First-principles data

At the mBEEF level, the point defect Mo_Ge in rutile GeO2 [P42/mnm] (1-in-8 replacement) (remark: doubtful) shows a calculated width of the largest electronic gap close to E_F of 0.709 eV. As measured, undoped GeO2 (rutile, P42/mnm) has an optical gap of 5.35 eV (direct-allowed transition).
At the HSE level, the point defect Lu_Sr in orthorhombic S3 Sr1 [Aea2] (12.5% Lu-doped) shows a calculated width of the largest electronic gap close to E_F of 1.538 eV and a calculated energy gap between occupied and unoccupied states of 0.000 eV.
At the HSE level, the point defect V_S⁰ in gamma-CaSO4 [P6422] (54 atoms/cell) shows a calculated width of the largest electronic gap close to E_F of 2.771 eV, a calculated energy gap between occupied and unoccupied states of 2.771 eV, a total magnetic moment per cell of 2 μB and a maximum local spin moment of 0.391 μB.
According to mBJ, CdHg3STe3 [Amm2] has a calculated width of the largest electronic gap close to E_F of 0.249 eV and a calculated energy gap between occupied and unoccupied states of 0.249 eV.
At the r²SCAN level, the point defect Sb_Ge in monoclinic Cl3 Ge1 K1 [P21/m] (1-in-6 replacement) shows a calculated width of the largest electronic gap close to E_F of 1.774 eV and a calculated energy gap between occupied and unoccupied states of 0.984 eV.
At the HSE level, triclinic Al7 As2 P6 Si1 [P1] (near pair) shows a calculated width of the largest electronic gap close to E_F of 1.833 eV and a calculated energy gap between occupied and unoccupied states of 0.000 eV.
At the r2SCAN+D3(BJ) level, the point defect Ge_S (site 3 of 3) in monoclinic Hf1 S3 [P21/m] (1-in-24 replacement) shows a calculated width of the largest electronic gap close to E_F of 0.308 eV and a calculated energy gap between occupied and unoccupied states of 0.301 eV. As measured, undoped Hf1 S3 (monoclinic P2_1/m, P21/m) has a band gap of 2.45 eV (single crystal, UV-VIS absorption).
According to HSEsol, a neutral Li vacancy in LiGaO2 [I-42d] (32-atom cell) has a calculated width of the largest electronic gap close to E_F of 3.738 eV, a calculated energy gap between occupied and unoccupied states of 0.000 eV, a total magnetic moment per cell of 1 μB and a maximum local spin moment of 0.245 μB. Experiment gives undoped LiGaO2 (orthorhombic, Pna21) a band gap of 5.6 eV.
At the DD-RSH-CAM level, Sb substituting for Cu in CuBC4N4 [P-43m] (1 in 4) shows a calculated width of the largest electronic gap close to E_F of 3.590 eV and a calculated energy gap between occupied and unoccupied states of 3.590 eV.
At the GGA-PBEsol level, CsAgC2 [P42/mmc] shows a calculated width of the largest electronic gap close to E_F of 2.323 eV and a calculated energy gap between occupied and unoccupied states of 2.323 eV.
According to HSE, the point defect Si_Te in Cd1 Te1 (25% Si-doped) has a calculated width of the largest electronic gap close to E_F of 1.404 eV and a calculated energy gap between occupied and unoccupied states of 0.000 eV. Experimentally, undoped Cd1 Te1 (zincblende, F-43m) has a band gap of 1.43 eV (298 K).
At the vdW-DF2 level, the point defect As_Se in tetragonal Cu1 Gd1 O1 Se1 [P4/nmm] (1-in-8 replacement) shows a calculated width of the largest electronic gap close to E_F of 0.781 eV and a calculated energy gap between occupied and unoccupied states of 0.000 eV.
At the GGA-PBEsol level, a neutral In-on-Al antisite (site 2 of 2) in ScIn2Al2N5 [Cm] (30-atom cell) shows a calculated width of the largest electronic gap close to E_F of 1.868 eV and a calculated energy gap between occupied and unoccupied states of 1.868 eV.
According to HSE, Ga3N2P [R3] has a calculated width of the largest electronic gap close to E_F of 1.068 eV and a calculated energy gap between occupied and unoccupied states of 1.068 eV.
At the r2SCAN+D3(BJ) level, the point defect V_Al⁰ (next to 4 P) in rhombohedral Al3 As2 B2 P3 [R3m] (70 atoms/cell) (remark: doubtful) shows a calculated width of the largest electronic gap close to E_F of 0.741 eV.
At the TM level, rock-salt PbSe [Fm-3m] shows a calculated width of the largest electronic gap close to E_F of 0.458 eV and a calculated energy gap between occupied and unoccupied states of 0.458 eV. As measured, it has a band gap of 0.27 eV (approximate).